Calculations on BaGe₃ (P6₃/mmc) with DFT (PBE) yield a N(E) within ~0.4 eV of EF of 0.309 states/eV per atom.
With DFT (PBE), we obtain for Pb at the Mg position (Pb_Mg) in Mg₂InSn (Cmmm) (with 6.25% lead) (remark: doubtful: the k-mesh, or the interpolation on it, may be too coarse) a N(E) within ~0.4 eV of EF of 0.420 states/eV per atom.
Calculations on Si₆CGe₅ (P3m1) with GFN1-xTB (tight binding) yield a N(E) within ~0.4 eV of EF of 0.095 states/eV per atom.
Calculations on body-centered cubic W with rSCAN yield a N(E) within ~0.4 eV of EF of 0.441 states/eV per atom, an unscreened plasma energy averaged over polarisation directions of 7.450 eV and a ρ × λ (directional average) of 8.918 10⁻¹⁶ Ω m². Experimentally, it has a plasma energy of 7 eV (infrared surface-wave interferometry). Experimentally, W (Im-3m) has a product of resistivity and mean free path of 10.1 10⁻¹⁶ Ω m² (film, by Fuchs' model, Fuchs-Sondheimer fit of resistivity against thickness).
With AM05, we obtain for Cd at the Hg position (Cd_Hg) in LaHg (P4/mmm) (+3% equibiaxial strain parallel to (001), Cd doping level 25%) a N(E) within ~0.4 eV of EF of 1.094 states/eV per atom.
With GFN1-xTB (tight binding), we obtain for Co at the Si position (Co_Si) (site 1 of 8) in Ge₂Si₄C (Cm) (1 out of 16) a N(E) within ~0.4 eV of EF of 0.233 states/eV per atom.
Calculations on Cl at the Te position (Cl_Te) (site 1 of 3) in Hf₂ZrSe₃Te₃ (P3m1) (with 16.7% chlorine) with rev-vdW-DF2 yield a N(E) within ~0.4 eV of EF of 0.280 states/eV per atom.
With r2SCAN meta-GGA, we obtain for NbGe₂ (P6₂22) a N(E) within ~0.4 eV of EF of 0.336 states/eV per atom.
With DFT-LDA, we obtain for neutral Mo on the Ti site (Mo_Ti) in Ti₂MoAl (Fm-3m) (calculated in a cell of 32 atoms) a N(E) within ~0.4 eV of EF of 0.672 states/eV per atom.
Calculations on MnFe2Pt (Pmm2) with DFT (PBE) yield a N(E) within ~0.4 eV of EF of 0.917 states/eV per atom, a spin polarization P close to the Fermi level of -19.72 % and a maximum site-projected spin moment of 3.335 Bohr magnetons.
Calculations on Se at the C position (Se_C) in Nb₂WCN₂ (P3m1) (1 out of 4) with DFT (PBE) yield a N(E) within ~0.4 eV of EF of 0.199 states/eV per atom.
With DFT (PBEsol), we obtain for Zr₂NbCN₂ (Imm2) a N(E) within ~0.4 eV of EF of 0.333 states/eV per atom.
Calculations on WMoSi₄ (Cmme) with rev-vdW-DF2 yield a N(E) within ~0.4 eV of EF of 0.129 states/eV per atom.
Calculations on CaPbGe (F-43m) with DFT (PBE) yield a N(E) within ~0.4 eV of EF of 0.579 states/eV per atom.
With rev-vdW-DF2, we obtain for Si₅C₄Ge (Cm) a N(E) within ~0.4 eV of EF of 0.094 states/eV per atom.
With vdW-DF-C09, we obtain for P at the N position (P_N) in anti-NiAs-type NbN (1 out of 18) a N(E) within ~0.4 eV of EF of 0.237 states/eV per atom.